When Ni9Mn2Hf in I4/mmm (I4/mmm-type order, 56% pairs of dissimilar atoms) is calculated with r²SCAN, the average volume per atom is 11.7 A^3/atom.
When W5V3 in Im-3m (uniaxially strained by -2.4% along [111]) is calculated with r²SCAN, the average volume per atom is 14.8 A^3/atom.
When C10H9NO2 in P21 (pressure: 1 GPa) is calculated with BEEF-vdW, the average volume per atom is 9.8 A^3/atom. Experimentally, C10H9NO2 (P21) at ambient pressure has a volume of 9.85 Å³/atom (294 K, diffraction).
When Ni2CoSi3 in P4/mmm is calculated with r²SCAN, the average volume per atom is 10.7 A^3/atom.
When ScLaLi6 in P4/mmm is calculated with PET-OMAD-S (machine-learned potential) (remark: doubtful: it relaxed to a cell whose proportions differ from the given one's by over 8%), the average volume per atom is 23.0 A^3/atom.
When YLi2Sn2 in P4/nmm is calculated with GGA-PBEsol, the average volume per atom is 21.1 A^3/atom.
We ran GGA-PBEsol on Fe3CeB2 in P6/mmm and found that its average volume per atom is 10.7 A^3/atom.
When Li14P2N6O3 in P-3 (+1.2% biaxial strain in the (0001) plane) is calculated with GGA-PBEsol, the average volume per atom is 8.9 A^3/atom.
We ran LDA on SnPb5S6 in C2/m and found that its average volume per atom is 24.7 A^3/atom.
When HfFr2F6 in P-3m1 is calculated with PET-MAD-S 1.6 (machine-learned potential), the average volume per atom is 21.9 A^3/atom.
When MgBa5 in P-62m is calculated with HISS, the average volume per atom is 58.3 A^3/atom.
We ran PET-OMAD-S (machine-learned potential) on BeNa2GeAs2 in P3m1 and found that its average volume per atom is 21.1 A^3/atom.
When HfSn3SSe7 in Cm is calculated with rVV10, the average volume per atom is 26.6 A^3/atom.
We ran optB88-vdW on ordered In0.4Al0.6As0.8Sb0.2 in Imm2 and found that its average volume per atom is 27.5 A^3/atom.
When AlCuAgPt in Pmmm (biaxial ε∥ = +0.8%, (001) plane) is calculated with GGA-PBEsol, the average volume per atom is 14.3 A^3/atom.
When Bi4SrO6Br2 in I4/mmm is calculated with r2SCAN+D3(BJ), the average volume per atom is 19.0 A^3/atom.
When chalcopyrite silver thioaluminate is calculated with PET-OMAD-S (machine-learned potential), the average volume per atom is 20.7 A^3/atom. When AgAlS2 (I-42d) is measured, the volume is 20.80 Å³/atom (diffraction).
We ran BEEF-vdW on KNaPH in P3m1 (+1.5% uniaxial strain along [11-20]) and found that its average volume per atom is 24.5 A^3/atom.
We ran r2SCAN+SOC on PtNiMo2 in Pmm2 (pressure: 6 GPa) and found that its average volume per atom is 13.8 A^3/atom.
We ran r²SCAN on ordered ScAs0.5Sb0.5 in P63/mmc and found that its average volume per atom is 23.1 A^3/atom.
When Au3ScO6 in P-1 is calculated with AM05, the average volume per atom is 13.4 A^3/atom.
When Nb9AsO25 in P4/n (uniaxially strained by +3% along [110]) is calculated with r2SCAN+rVV10, the average volume per atom is 13.6 A^3/atom.
We ran Stillinger-Weber (force field) on ordered Cd0.75Zn0.25S0.25Se0.75 in P3m1 (uniaxially strained by +0.75% along [1-100]) and found that its average volume per atom is 25.6 A^3/atom.
We ran GGA-PBEsol on Ga4B3P7 in Imm2 and found that its average volume per atom is 16.0 A^3/atom.
When C4H5NO4Se in P-1 is calculated with rVV10, the average volume per atom is 10.5 A^3/atom.
We ran SevenNet-l3i5 (machine-learned potential) on TiNb2 in Cmcm (+1% biaxial strain in the (100) plane) and found that its average volume per atom is 17.9 A^3/atom.
When C4N5S3 in P-1 (biaxial ε∥ = +1%, (100) plane) is calculated with r2SCAN+D3(BJ), the average volume per atom is 13.7 A^3/atom. In the lab, unstrained C4N5S3 (P-1) shows a volume of 14.26 Å³/atom (293 K, diffraction).
We ran r²SCAN on AlCu2Hf2SiAs2 in P-4m2 and found that its average volume per atom is 16.1 A^3/atom.
We ran MACE-MPA-0 (machine-learned potential) on Ga2NiRu2 in I4mm and found that its average volume per atom is 13.3 A^3/atom.
We ran r2SCAN+SOC on YAg2Al2 in I4/mmm and found that its average volume per atom is 20.0 A^3/atom.
We ran r²SCAN on Zn2BeMgSe4 in I-42m and found that its average volume per atom is 22.0 A^3/atom.
We ran PET-OMat-S (machine-learned potential) on Co6RhMo in P4/mmm and found that its average volume per atom is 11.6 A^3/atom.